| Crystal | Symmetry | Case | observed | Functional | Remark | Result |
|---|---|---|---|---|---|---|
| C2H7N3S2 | #2 | - | - | r²SCAN+D3(BJ) | - | distance from N to its farthest first-shell neighbor 1.446 Å |
| ZrTeFI | #6 | - | - | rVV10 | - | average volume per atom 25.7 Å³ per atom |
| Ni3HoB2 | #191 | - | - | MACE-MPA-0 (machine-learned potential) | not the ground state | average volume per atom 11.1 Å³ per atom |
| PdPt2Co | #123 | - | - | EAM (force field) | - | average volume per atom 13.8 Å³ per atom |
| Heusler GaRu2V | - | - | - | MS0 | - | average volume per atom 13.3 Å³ per atom |
| orthorhombic I | #64 | - | band gap 1.3 eV | GW (G0W0@r²SCAN) | - | calculated direct gap E_g,dir 2.169 eV |
| Ta3W2Nb4 | #164 | - | - | PET-OMat-S (machine-learned potential) | - | compression modulus 196 GPa |
| PbNbAs | #129 | - | - | SevenNet-l3i5 (machine-learned potential) | - | lowest optical phonon frequency at Γ (imaginary shown as negative) 31.05 1/cm |
| TaScBa2O6 | #25 | - | - | AM05 | doubtful: it includes the strain energy of another functional's geometry | formation enthalpy -3.11 eV per atom |
| InTi4N3 | #194 | - | - | MACE-MPA-0 (machine-learned potential) | - | stiffness matrix element C44 106.9 GPa; VRH Poisson's ratio 0.257; polycrystalline longitudinal elastic wave velocity v_l 7.586 km s⁻¹; transverse sound velocity v_t of the polycrystalline aggregate 4.337 km s⁻¹; Debye temperature from elastic constants 626.5 K |
| Ta3TiC2 | #12 | - | - | PBEsol | - | calculated E_gap 0.00 eV |
| Y3Ru2Zn4 | C2/m | - | - | r²SCAN+D3(BJ)+SOC | - | density of states within about 0.2 eV of the Fermi energy 0.570 states/eV per atom |
| HgPd7 | #225 | - | - | PET-MAD-S 1.6 (machine-learned potential) | - | lowest optical phonon frequency at Γ (imaginary shown as negative) 91.84 1/cm |
| Al2Co3Fe | #123 | uniaxial ε_[001] = +1%, ε_⊥ = 0 | - | MGGAC | - | density of states within about 0.2 eV of the Fermi energy 0.222 states/eV per atom; degree of spin polarisation around E_F 31.39 %; maximum local spin moment 3.038 Bohr magnetons |
| NiBa2O3F | #129 | - | - | r2SCAN | - | density of states within about 0.4 eV of the Fermi energy 0.354 states/eV per atom; degree of spin polarisation around E_F 35.74 %; shear modulus (VRH average) 43.08 GPa; polycrystalline Young's modulus (Hill) 112.1 GPa; stiffness matrix element C11 160.7 GPa; stiffness matrix element C12 79.59 GPa |
| Co3CrV4 | #123 | - | - | PBEsol | - | density ρ 7.690 g/cm3; mean distance to the closest neighbouring atom 2.468 Å; unit cell dimension a 2.866 Å; unit-cell edge length c 11.37 Å; mean first-shell distance at the Co site 2.607 Å |